First-principles data

C5H13Cl3N2Cd (P21, #4) by r2SCAN+D3(BJ) => E_f -0.43 eV/atom
FeCo8 (I4/mmm) by SevenNet-l3i5 (machine-learned potential) => elastic stiffness constant C44 141.8 GPa, ν_H 0.208, polycrystalline longitudinal elastic wave velocity v_l 5.049 km/s, S-wave velocity of the polycrystalline material 3.067 km/s, Debye temperature Θ_D from the average sound velocity 453.5 K
TiV2TaC4 (titanium vanadium tantalum carbide) (P2/m, #10) by r²SCAN => average volume per atom 9.8 A^3/atom
Bi6S2Se2Te5 (C2/m, #12) by HSE06+D3(BJ) => computed minimum direct band gap 0.999 eV
ordered YSi1.25Ge0.75 (C2, #5) by HSE => N(E) within ~0.4 eV of E_F 0.303 states/eV per atom
Au-In compound AuIn2 (Pnma, #62), (010) biaxial strain, ε = -2% by GGA-PBEsol => average volume per atom 21.7 A^3/atom [experimental value: unstrained AuIn2 (Fm-3m): volume 22.91 Å³/atom (diffraction)]
Cs2AgBr7 (cesium silver bromide) (I4/mmm, #139), fixed Rb2AgBr7 cell by DD-RSH-CAM => computed minimum direct band gap 1.458 eV
Pd7Cu (I4/mmm) by GGA-PBEsol => ρ 11.83 g/cm^3, mean nearest-neighbor separation 2.690 Å, lattice parameter a 3.839 Å, lattice constant c 15.40 Å, average distance from the Pd site to its 12 nearest neighbors 2.721 Å
Sc4W3S (scandium tungsten sulfide) (Cmmm, #65) by r2SCAN+D3(BJ) => E_f 0.30 eV/atom
indium monotelluride-I, uniaxial strain ε = +0.8% along [001] by SCAN => median photon energy of the optical transitions 3.150 eV
SnHfWS6 (P3m1) by r2SCAN+rVV10 => average volume per atom 21.0 A^3/atom
cobalt disilicide (P6/mmm, #191) by revTPSS => N(E) within ~0.2 eV of E_F 0.929 states/eV per atom, average v_F 3.796 10⁵ m/s
trigonal potassium hexafluorogermanate, (0001) biaxial strain, ε = -1.2% by vdW-DF-cx => strain energy per atom 1.028 meV/atom, avg. in-plane stress (+ = tension) -0.970 GPa
Sc-Rh-Ga compound ScRh4Ga3 (R-3m, #166) by HSE (remark: without LO-TO splitting) => highest Γ-point phonon frequency 276 cm-1
Co2GeSi (Pmma), on the lattice of Pt2GeSi by GGA-PBEsol => N(E) within ~0.2 eV of E_F 1.395 states/eV per atom, spin polarization around the Fermi energy -80.06 %, largest atomic spin magnetic moment 0.783 Bohr magnetons
CoTeMoO6 (P21212, #18) by rVV10 (remark: not the ground state) => E_f -1.52 eV/atom